Simulation summary

Compound, Symmetry, System, Method, Remark, Result, experiment
trigonal CdHgS₂, "P3m1, No. 156", +2.4% (0001) biaxial strain, Stillinger-Weber (force field), -, volume per atom 25.8 Å3/atom, -
A15 Nb₃Si, "Pm3̄n, No. 223", +2% (001) biaxial strain, r²SCAN, -, calculated band gap 0.00 eV, "unstrained Nb3Si (Pm-3n): band gap = 0 eV (a metal, no gap)"
monoclinic CaV₂O₆, "C2/m, No. 12", -, r²SCAN, -, volume per atom 14.2 Å3/atom, -
RuPt, P4/mmm, +1.8% shear strain between [100] and [001], vdW-DF3-opt2, -, mean density of states in a window of roughly ±0.2 eV centred on EF 1.387 states/eV per atom; average band velocity magnitude at EF 4.702 10⁵ m/s; total energy per atom referenced to zero strain 3.196 meV per atom; σ_shear 3.862 GPa, -
Hf3O, R-3c, -, PET-MAD-S 1.6 (machine-learned potential), -, lowest optical-branch frequency at the BZ center (negative for an imaginary mode) 85.86 cm⁻¹, -
tetragonal Zr₂TaNbGe₂, "P4̄m2, No. 115", -, r²SCAN, -, phonon-limited basal-plane resistivity at 300 K 13.92 micro-ohm cm; phonon-limited electrical resistivity ρc at 300 K 39.79 micro-ohm cm; electron-phonon coupling parameter 0.238; electron mean free path at 300 K 11.57 nm, -
BaSrMo2O8, I-4m2, -, LDA+U, doubtful, hole effective mass mh* harmonically averaged over directions 2.213 m_e, -
orthorhombic W₂Nb, "Cmmm, No. 65", -, HSE06, -, formation energy -0.06 eV atom⁻¹, -
orthorhombic BaCd₂F₆, "Immm, No. 71", -, PET-MAD-S 1.6 (machine-learned potential), without LO-TO splitting, highest Γ-point phonon frequency 384 cm⁻¹, -
cubic Y₄O, "Pm3̄m, No. 221", using the La₄O cell parameters, HSE06, -, calculated band gap 0.00 eV, -
cubic AgBC₄N₄, "P4̄3m, No. 215", uniaxial [111] strain of +1.5%, r²SCAN, -, volume per atom 19.0 Å3/atom, -
tetragonal Cu₂GaBS₄, "I4̄, No. 82", uniaxial [100] strain of +1.5%, HSE06, -, calculated band gap 3.05 eV, -